Calculated properties

DFT (PBE) predicts that Mg3Hg3Se5S (Cm, no. 8) ((001) in-plane biaxial strain of +1.5%) has a longest Mg bond length in the first coordination shell of 2.645 angstrom and a strain along the (001) plane normal of -1.205 %.

DFT (PBEsol) gives BaGa2B2 (I4/mmm) a density of states within about 0.2 eV of the Fermi energy of 0.458 states/eV per atom.

r2SCAN meta-GGA gives Sc2GaAlO6 (R3) an enthalpy of formation of -3.3 eV/atom.

DFT (PBEsol) gives TaGaP (P-62m, no. 189) (+1.5% [0001] uniaxial strain) a lattice parameter a of 6.884 angstrom, a c of 3.395 angstrom, a ρ of 10.07 g/cm3, a nearest-neighbor distance averaged over all atoms of 2.580 angstrom, a shortest P–neighbor distance in the first coordination shell of 2.517 angstrom and a longest P bond length in the first coordination shell of 2.718 angstrom.

PET-OMat-S (machine-learned potential) gives HfTiS4 (P21/m) a lowest zone-center optical phonon frequency (negative if imaginary) of 56.89 1/cm.

DFT (PBE) gives 4H-silicon carbide (input structure: variant 2 in space group P63mc) a calculated direct band gap of 3.340 eV. Experimentally, SiC (cubic, F-43m) has a smallest direct gap of 6.0 eV (300 K).

DFT (PBEsol) predicts that Fe4Ni (I4/mmm, no. 139) has a magnetic moment of 2.1 μB per atom. When Fe0.8Ni0.2 (alloy) is measured, the saturation moment per atom is 2.22 μB.

WC predicts that MgSnN2 (P3m1) (+1.6% biaxial strain in the (11-20) plane) has a volume of 15 Å3/atom.

MACE-MPA-0 (machine-learned potential) predicts that 2H delafossite cuprous aluminate has an enthalpy of formation of -2.2 eV/atom.

DFT (PBE) gives FeCo3PtNi3 (P4mm, no. 99) (+2% [001] uniaxial strain) a calculated VBM–CBM gap of 0.0 eV.

DFT (PBE) gives Pt3NiGeSi3 (Pm, no. 6) ((001) in-plane biaxial strain of -1.6%) a longest Pt bond length in the first coordination shell of 3.027 angstrom and a strain along the (001) plane normal of 1.846 %.

optB88-vdW gives LaLuAl2O6 (R3) (-0.5% biaxial strain in the (0001) plane) a direction-averaged hole mass m_h (harmonic mean) of 1.710 m_e.

GFN1-xTB (tight binding) gives WNbSSe3 (P3m1, no. 156) (remark: without LO-TO splitting) a top zone-centre optical mode of 329 1/cm.

GFN1-xTB (tight binding) predicts that SnGe (F-43m) has a volume of 28 Å3/atom.

DFT-LDA predicts that ordered WVGe1.5Si2.5 (Pm, no. 6) has a calculated VBM–CBM gap of 0.0 eV.

DFT (PBE) predicts that AlGa4As5 (R3m) has a ρ of 4.767 g/cm3, a nearest-neighbor distance averaged over all atoms of 2.486 angstrom, a lattice parameter a of 4.063 angstrom, a c of 49.73 angstrom and an average distance from the Al site to its 4 nearest neighbors of 2.483 angstrom.

r2SCAN meta-GGA predicts that Sc2LaAlO6 (R3, no. 146) has an incompressibility of 170 GPa.

rigid-ion Morse (force field) gives ZnSiO3 (Imm2) (-2% biaxial strain in the (010) plane) a strain energy of 10.19 meV/atom and an average of the two in-plane principal stresses (tension taken as positive) of -9.344 GPa.

r2SCAN meta-GGA predicts that Ga2AlSbAs2 (Cm) (+2% biaxial strain in the (001) plane, other dimensions held) has a calculated direct band gap of 0.779 eV.

DFT (PBE) gives ordered InAs0.5Sb0.5 (P-4m2, no. 115) a lowest zone-center optical phonon frequency (negative if imaginary) of 45.02 1/cm.

optB88-vdW predicts that Mo2TiSe6 (P-3m1, no. 164) has a density of states within about 0.2 eV of the Fermi energy of 0.440 states/eV per atom.

DFT (PBE) gives NbSiAs (P4/nmm, no. 129) (remark: without LO-TO splitting) a top zone-centre optical mode of 405 1/cm.

SevenNet-l3i5 (machine-learned potential) gives AlP (aluminium phosphide) (P6_3/mmc, no. 194) (remark: doubtful: it relaxed to a cell whose proportions differ from the given one's by over 8%) a volume of 19 Å3/atom.

DFT-LDA predicts that ordered NiSi0.25Ge0.75 (Pmn2_1, no. 31) (+3% [001] uniaxial strain) has a volume of 13 Å3/atom.

GFN1-xTB (tight binding) predicts that RuCo3Si8 (C2/m, no. 12) has a volume of 14 Å3/atom.

MS2 gives Zr3Bi (P6_3/mmc, no. 194) a density of states within about 0.2 eV of the Fermi energy of 1.211 states/eV per atom.

PBE+D3 gives a two-dimensional crystal of SnMgO2 (-3% uniaxial strain along the shortest lattice vector) a strain energy of 2.787 meV/atom and a 2D uniaxial stress σ (positive in tension) of -0.748 N/m.

DFT-LDA predicts that SiSn (I-4m2) has a density of states within about 0.2 eV of the Fermi energy of 0.402 states/eV per atom and a mean Fermi velocity ⟨v_F⟩ of 12.49 10⁵ m/s.

WC predicts that gamma-TiCu has a density of states within about 0.2 eV of the Fermi energy of 0.622 states/eV per atom and a mean Fermi velocity ⟨v_F⟩ of 3.815 10⁵ m/s.

MACE-MPA-0+D3(BJ) (machine-learned potential) gives CaYGaO4 (I4mm) a volume of 12 Å3/atom.

DFT (PBEsol) gives cubic spinel CuRh2O4 (+0.75% [110] uniaxial strain) a largest local magnetic moment (spin contribution) of 0.226 μB and a strain energy of 0.152 meV/atom. As measured, unstrained CuRh2O4 (tetragonally distorted spinel, I41/amd) has an ordered moment of 0.56 μB (powder, for Cu, 4 K, neutron scattering).

DFT (PBE) gives SnPbCd2Zn4Te8 (Pm, no. 6) ((010) in-plane biaxial strain of +1.2%) a volume of 34 Å3/atom.